First-principles data

Q: What does r2SCAN+rVV10 give for orthorhombic cesium lead bromide (space group No. 62)?
A: The theoretical density is 4.92 g/cm³, the energy relative to competing phases is 14 meV atom⁻¹ and the cohesion energy is 3.14 eV/atom.
Experimentally, it has a density of 4.86 g/cm³ (orthorhombic).

Task: estimate the DFT-r2SCAN result for orthorhombic YbOs2Si (space group No. 63).
Answer: formation enthalpy -0.3 eV/atom

Task: estimate the DFT-PBE result for cubic ferric vanadate (space group No. 216).
Answer: theoretical VBM–CBM gap 1.2 eV
When FeVO4 (P-1) is measured, the optical gap is 2.1 eV.

Task: estimate the DFT-PBE result for cubic KLiSiF6 (space group No. 216).
Answer: volume 13 Å3/atom

Task: estimate the DFT-r2SCAN result for ScRu4Si3 (space group P4/mmm).
Answer: volume 13 Å3/atom

Task: estimate the DFT-r2SCAN result for orthorhombic Hf2Zr4BeGa3 (space group No. 38).
Answer: net spin moment 0.3 μB per atom

Task: estimate the r2SCAN+rVV10 result for orthorhombic TlCuMn2Te3 (space group No. 67).
Answer: formation enthalpy -0.3 eV/atom

Q: What does DFT-r2SCAN give for tetragonal rubidium tetrafluoroborate (space group No. 82)?
A: The theoretical density is 3.23 g/cm³, the energy relative to competing phases is 28 meV atom⁻¹ and the cohesion energy is 4.97 eV/atom.

Task: estimate the DFT-r2SCAN result for RhH2 (space group Fm-3m).
Answer: net spin moment 0.0 μB per atom

Task: estimate the optB86b-vdW result for orthorhombic thulium tritelluride (space group No. 63).
Answer: theoretical density 7.82 g/cm³, energy relative to competing phases -19 meV atom⁻¹ and density of states at the Fermi level 0.25 per eV per atom

Task: estimate the DFT-r2SCAN result for monoclinic BaSc(BO3)(CO3) (space group No. 11).
Answer: volume 12 Å3/atom

Q: What does r2SCAN+U give for monoclinic Sm2MnFeO6 (space group No. 14) (remark: 4f moments left out)?
A: The maximum local moment m_max is 3.90 μ_B, the Js is 0.00 T and the min(E_non-FM) − EFM is -78 meV per magnetic atom.

Task: estimate the DFT-PBE result for orthorhombic Zr3Pt3In2Te (space group No. 44).
Answer: net spin moment 0.0 μB per atom

Q: What does DFT-HSE06 give for rhombohedral CaAl2ThO6 (space group No. 155)?
A: The volume is 10 Å3/atom.

Q: What does DFT-HSE06 give for rhombohedral TlScSe2 (space group No. 166)?
A: The theoretical lowest direct bandgap is 1.94 eV.

Q: What does DFT-r2SCAN give for PmBi (space group F-43m) (no spin)?
A: The volume is 47 Å3/atom.

Task: estimate the DFT-PBE result for monoclinic Na4VO4F (space group No. 4).
Answer: net spin moment 0.0 μB per atom

Q: What does DFT-r2SCAN give for orthorhombic ScPtGa4 (space group No. 63) (spin-unpolarized)?
A: The volume is 17 Å3/atom.

Task: estimate the DFT-r2SCAN result for orthorhombic Ag2CuO2 (space group No. 71).
Answer: maximum local moment m_max 0.55 μ_B, Js 0.00 T, magnitude of the spin polarization at the Fermi level 0.0 % and min(E_non-FM) − EFM -19 meV per magnetic atom

Task: estimate the DFT-HSE06 result for hexagonal KCuTe (space group No. 194).
Answer: theoretical lowest direct bandgap 1.60 eV

Q: What does DFT-PBEsol give for LaYO3 (space group R3c) (compare: mixture)?
A: The electronic band gap from the PBE functional revised for solids (PBEsol) is 4.17 eV.

Q: What does r2SCAN+rVV10 give for monoclinic Cs3YBr6 (space group No. 14)?
A: The volume is 42 Å3/atom.

Task: estimate the r2SCAN+rVV10 result for rhombohedral Be11CAs6 (space group No. 146).
Answer: theoretical VBM–CBM gap 0.9 eV

Q: What does DFT-PBE give for MgCu2-type SrAl2 (spin-unpolarized)?
A: The volume is 24 Å3/atom.

Q: What does r2SCAN+D4 give for orthorhombic NbBr2Cl2 (space group No. 71)?
A: The theoretical VBM–CBM gap is 1.3 eV.

Task: estimate the r2SCAN+U+rVV10 result for CsWMoCl7 (space group P21).
Answer: net spin moment 0.0 μB per atom

Task: estimate the DFT-HSE06 result for hexagonal BaSn2 (space group No. 186).
Answer: theoretical VBM–CBM gap 0.1 eV

Task: estimate the DFT-PBE result for tetragonal Ba2PdO2I2 (space group No. 139).
Answer: formation enthalpy -1.7 eV/atom

Task: estimate the DFT-r2SCAN result for orthorhombic CuScSnSe3 (space group No. 63).
Answer: theoretical density 5.85 g/cm³, energy relative to competing phases 49 meV atom⁻¹ and cohesion energy 4.10 eV/atom

Task: estimate the DFT-HSE06 result for K2PtCl6-type rubidium hexachlorotellurate.
Answer: theoretical VBM–CBM gap 3.2 eV
When it is measured, the optical gap is 2.38 eV (300 K, diffuse reflectance).

Task: estimate the DFT-r2SCAN result for ZnSiO3 (space group Cmme).
Answer: net spin moment 0.0 μB per atom

Q: What does DFT-r2SCAN give for orthorhombic FeAl6 (space group No. 63)?
A: The net spin moment is 0.0 μB per atom.